compound & space group & system & method & remark & result & expt. \\
\hline
3R-molybdenum ditelluride & - & +3% biaxial strain parallel to (0001) & rev-vdW-DF2 & - & strain energy 19.33 meV/atom; half-trace of the in-plane stress tensor (compression negative) 3.921 GPa & - \\
Ta2RuAl3 & R-3m & - & N12 & without LO-TO splitting & highest optical phonon frequency at Γ 596 cm-1 & - \\
Y3GaAlN5 & R3m & - & PBEsol0+SOC & - & calculated minimum direct band gap 3.277 eV & - \\
Ba4BiAsO8 & Cmmm & - & DFT-HSE06 & - & volume per atom 16.6 Å^3/atom & - \\
HfNi2Si2 & I4/mmm & - & DFT-r2SCAN & - & density 8.762 g/cc; nearest-neighbor distance averaged over all atoms 2.371 Å; cell length a 3.724 Å; length of lattice vector c 9.623 Å; average distance from the Hf site to its 16 nearest neighbors 2.958 Å & - \\
Ba2SrNAs & P4/mmm & - & DFT-PBEsol & - & lowest optical phonon frequency at Γ (imaginary shown as negative) -99.58 cm-1 & - \\
NiAs-type palladium monotelluride & - & +1% biaxial strain parallel to (0001) & DFT-r2SCAN & - & lowest optical phonon frequency at Γ (imaginary shown as negative) 64.17 cm-1 & - \\
EuIn2O4I & P4/mmm & - & DFT-PBEsol & - & density of states within about 0.2 eV of the Fermi energy 0.528 states/eV per atom; spin polarization near the Fermi level 94.14 %; maximum atom-resolved spin moment 6.041 μB & - \\
MnCo5As & P4/mmm & - & DFT-HSE06 & doubtful & ΔHf -0.08 eV atom⁻¹ & - \\
Zn3Sn3Sb4P2 & Cm & - & MACE-MPA-0 (machine-learned potential) & - & transverse elastic wave velocity in the polycrystal 1.714 km/s; ΘD (elastic) 187.2 K & - \\
CaLaRh2 & P4/mmm & - & PET-OMat-S (machine-learned potential) & - & ΔHf -0.48 eV atom⁻¹ & - \\
Sc2AuAg3 & P4mm & - & DFT-PBEsol & - & ΔHf -0.48 eV atom⁻¹ & - \\
27R-silicon carbide & R3m & [1-100] axis strained uniaxially by +1.5% & non-SCC DFTB (tight binding) & - & volume per atom 10.7 Å^3/atom & unstrained SiC (27-layer polytype, R3m): volume 10.34 Å³/atom (diffraction) \\
ErPtBi & F-43m & - & DFT-r2SCAN & - & calculated E_gap 0.00 eV & - \\
CsKRb2Te2 & P-3m1 & - & DFT-r2SCAN & - & ΔHf -1.18 eV atom⁻¹ & - \\
SrLaCo2N2 & P-4m2 & - & DFT-r2SCAN & doubtful: a missing or small moment may come from starting with too little spin, or none; without LO-TO splitting & highest optical phonon frequency at Γ 766 cm-1 & - \\